PBEsol run on rhombohedral Bi1 Fe1 La1 O6 Sc1 (R3, no. 146), (0001) plane strained biaxially by +0.8% (remark: doubtful) finished: hole effective mass m_h* harmonically averaged over directions = 5.545 m_e
r2SCAN run on K2TaSbO6 (Fm-3m) finished: ν (Hill average) = 0.221, longitudinal wave velocity of the polycrystalline aggregate = 7.639 km s⁻¹, transverse elastic wave velocity in the polycrystal = 4.572 km s⁻¹, Θ_D (elastic) = 648.2 K
PBEsol run on Ir1 O2, ultrathin sheet, +0.5% in-plane biaxial strain (remark: without LO-TO splitting) finished: ω_max(Γ) = 555 1/cm
PBEsol run on monoclinic Ge1 Ir1 Pt3 Si3 (Pm, no. 6) finished: atomic volume = 15.0 Å^3/atom
PBE+D3 run on rhombohedral C7 Si6 Sn1 (R3m, no. 160), uniaxially strained by +1.5% along [1-100] finished: calculated lowest direct bandgap = 2.385 eV
r2SCAN run on trigonal C2 Na2 Pd1 (P-3m1, no. 164), pressurized to 2.5 GPa finished: a-axis lattice constant = 4.309 angstrom, lattice constant c = 5.226 angstrom, theoretical density = 3.486 g cm⁻³, average nearest-neighbor distance = 1.915 angstrom, shortest Na–X distance (X in the first shell) = 2.538 angstrom, maximum first-shell bond length around sodium = 2.538 angstrom; vs observed: C2 Na2 Pd1 (P-3m1) at ambient pressure: a = 4.464 Å (powder diffraction)
PBE run on monoclinic Bi2 Ge2 Te5 (Cm, no. 8), (001) plane strained biaxially by +1.6% finished: maximum first-shell bond length around germanium = 3.417 angstrom, strain perpendicular to the (001) plane = -0.638 %
MACE-MPA-0 (machine-learned potential) run on cassiterite (SnO2), uniaxially strained by +1.5% along [001] finished: frequency of the lowest Γ-point optical mode (negative values denote imaginary frequencies) = 114.6 1/cm
r2SCAN run on VWN2 (P-6m2) finished: atomic volume = 9.4 Å^3/atom
rev-vdW-DF2 run on hexagonal Mn1 Nb1 Se4 (P-6m2, no. 187) finished: atomic volume = 20.8 Å^3/atom
PET-MAD-S 1.6 (machine-learned potential) run on CsCl-type RuSi, uniaxially strained by -1% along [110] finished: atomic volume = 12.3 Å^3/atom
PBEsol run on Ni (Fm-3m) (remark: doubtful) finished: c11 = 315.9 GPa, c12 = 183.3 GPa; vs observed: C11 245 GPa (fcc), C12 154.9 GPa (fcc, 298 K)
PBE+D3(BJ) run on InVP2I2 (P-6m2) finished: electronic density of states near the Fermi level (within about 0.2 eV) = 0.456 states/eV per atom
LAK run on monoclinic Pd1 Pt1 Si2 (P2_1/m, no. 11) finished: electronic density of states near the Fermi level (within about 0.2 eV) = 0.220 states/eV per atom
PET-OMAD-S (machine-learned potential) run on tetragonal Pb1 Pt1 Se1 Te1 (P4/mmm, no. 123) finished: B_0 = 83 GPa
PBEsol run on tetragonal Ag1 Al9 Cu1 Ir1 (P4mm, no. 99), (001) plane strained biaxially by +1.5% (remark: doubtful) finished: elastic strain energy = 3.353 meV atom⁻¹